Computed values

[PBE0] Sn₂CaBr₆ in No. 166: theoretical minimum direct band gap = 3.609 eV
[DFT-LDA] AlGaZnS₂O₂ in No. 5, -2% biaxial strain in the (001) plane: theoretical minimum direct band gap = 1.436 eV
[evGW0@r2SCAN] CdB₂TiO₆ in No. 148: theoretical minimum direct band gap = 5.620 eV
[r2SCAN meta-GGA] Mg₃PCl₃ in No. 6: theoretical minimum direct band gap = 2.484 eV
[HSE06+D3(BJ)] POFCl₂ in No. 14, at 4 GPa: theoretical minimum direct band gap = 7.322 eV
[HSE06 hybrid DFT] pyrite-type zinc diselenide: theoretical minimum direct band gap = 2.005 eV
[HSE06+D3(BJ)] BaBi2O4 in C2/m: theoretical minimum direct band gap = 3.705 eV
[evGW0@r2SCAN] KLiMg2Bi2 in P4mm: theoretical minimum direct band gap = 1.202 eV
[RS-DDH] Na2LiTlI4 in Cmmm, +1% biaxial strain in the (010) plane: theoretical minimum direct band gap = 4.824 eV
[r2SCAN+D3(BJ)+SOC] SnSTe in No. 24, -3% uniaxial strain along [100]: theoretical minimum direct band gap = 1.008 eV
[HSE06 hybrid DFT] ordered Ge₀.₂₅Sn₀.₇₅O₂ in No. 47, on the lattice of HfSn3O8: theoretical minimum direct band gap = 1.885 eV
[DFT-LDA] YCuSrS₃ in No. 63: theoretical minimum direct band gap = 1.424 eV
[r2SCAN meta-GGA] orthorhombic LaScO3 in Pnma, +2.4% uniaxial strain along [010], other dimensions held: theoretical minimum direct band gap = 4.462 eV; vs measured: unstrained LaScO3 (Pnma): band gap 6.0 eV (onset of optical conductivity)
[AM05] B₂NP in No. 156, +3% biaxial strain in the (11-20) plane: theoretical minimum direct band gap = 0.393 eV
[HSE06 hybrid DFT] InSc₂N₃ in No. 139, at 20 GPa: theoretical minimum direct band gap = 1.543 eV
[r2SCAN meta-GGA] ZnN6 in C2, +1% uniaxial strain along [100]: theoretical minimum direct band gap = 3.972 eV